DFT results

| compound | space group | system | functional | remark | result | measured |
|---|---|---|---|---|---|---|
| PrPt4In | F-43m, no. 216 | (001) biaxial strain, ε = +1% | DFT (PBEsol) | - | volumetric mass density 15.72 g cm⁻³; mean nearest-neighbour distance 2.814 Å; minimum first-shell coordination distance d_min of Pr 3.120 Å; distance from praseodymium to the furthest atom in its first coordination sphere 3.288 Å; lattice strain perpendicular to the (001) planes -1.118 % | - |
| rock-salt germanium carbide | - | - | DFT (PBEsol) | - | electronic density of states near the Fermi level (within about 0.2 eV) 0.415 states/eV per atom; avg. Fermi velocity vF 6.959 10⁵ m/s; Hill-averaged shear modulus GH 119.7 GPa; modulus of elasticity (Hill average) 295.8 GPa; c11 318.1 GPa; c12 121.2 GPa | - |
| Ni3Ag4 | I4/mmm | - | DFT (PBEsol) | - | DOS spin polarization near EF -38.62 % | - |
| ordered Hf0.5Zr0.5O2 | P-4m2, no. 115 | (001) biaxial strain, ε = +1.6% | DFT (PBEsol) | - | cell volume per atom 11.2 A^3/atom | - |
| tetragonal copper tetraiodomercurate | - | (100) biaxial strain, ε = +2.4% | GFN1-xTB (tight binding) | - | cell volume per atom 34.3 A^3/atom | unstrained Cu2HgI4 (I-42m): volume 32.45 Å³/atom (diffraction) |
| TaNiSi | F-43m, no. 216 | - | LAK | - | cell volume per atom 15.3 A^3/atom | - |
| TiSi3C4 | P-4m2, no. 115 | - | MS2 | - | theoretical energy band gap 1.33 eV | - |
| Co2Ni | Cm, no. 8 | - | PET-OMat-S (machine-learned potential) | without LO-TO splitting | highest optical phonon frequency at Γ 286 cm-1 | - |
| Li6S2HBr | C2 | - | LAK | - | theoretical energy band gap 3.90 eV | - |
| ordered SnZr0.5Ti0.5O3 | P4mm, no. 99 | - | SCAN | - | harmonic mean of the directional hole effective masses 0.501 m0 | - |
| w-indium mononitride | - | +1% biaxial strain in (11-20), no Poisson relaxation | GFN1-xTB (tight binding) | without LO-TO splitting | highest optical phonon frequency at Γ 423 cm-1 | InN (F-43m): highest zone-centre phonon 457 cm⁻¹ (film, Raman scattering) |
| Mg3Ru2 | P4132 | +0.5% biaxial strain in the (001) plane | DFT (PBE) | - | volumetric mass density 5.413 g cm⁻³; mean nearest-neighbour distance 2.711 Å; minimum first-shell coordination distance d_min of Ru 2.553 Å; distance from ruthenium to the furthest atom in its first coordination sphere 2.984 Å; lattice strain perpendicular to the (001) planes -0.486 % | - |
| CsCdI2Br | Pmmm, no. 47 | uniaxially strained by +2.4% along [010] | DFT (PBEsol) | - | strain energy 2.527 meV per atom; σ_uniaxial (tensile > 0) 0.916 GPa | - |
| aurous bromide | P4_2/ncm, no. 138 | - | r2SCAN+D4 | - | theoretical direct band gap 1.883 eV | - |
| ordered Hf0.25Ti0.75 | P-6m2, no. 187 | constrained to the HfZr3 lattice | RPBE | - | theoretical energy band gap 0.00 eV | - |
| ordered Ta0.5Nb0.5C | P-6m2, no. 187 | - | DFT (PBE) | - | E_f -0.48 eV/atom | - |
| Ga7Te10 | R32, no. 155 | (0001) biaxial strain, ε = +1% | DFT (PBE) | - | theoretical direct band gap 0.896 eV | - |
| ferroelectric lithium metaniobate | R3c, no. 161 | (0001) biaxial strain, ε = +1.5% | SCAN | - | harmonic mean of the directional hole effective masses 2.109 m0 | - |
| TiMoCN | P3m1 | - | DFT-LDA | - | cell volume per atom 9.6 A^3/atom | - |
| RuCuAl2 | Cmmm, no. 65 | - | SevenNet-l3i5 (machine-learned potential) | - | lowest optical-branch frequency at the BZ center (negative for an imaginary mode) 60.14 cm-1 | - |
| MnCoSn2 | Fm-3m, no. 225 | (111) biaxial strain, ε = -0.8% | DFT (PBEsol) | not the ground state; doubtful | strain energy -3.268 meV per atom | - |
| ordered Sc0.5Al1.5YN3 | P3m1, no. 156 | - | DFT (PBEsol) | - | harmonic mean of the directional hole effective masses 3.142 m0 | - |
| Al2NP | R3m, no. 160 | uniaxially strained by +0.8% along [1-100] | PET-OMat-S (machine-learned potential) | - | cell volume per atom 15.3 A^3/atom | - |
| ordered AgTa0.5Nb0.5O3 | R-3, no. 148 | uniaxially strained by +2% along [0001] | DFT (PBEsol) | - | cell volume per atom 12.0 A^3/atom | - |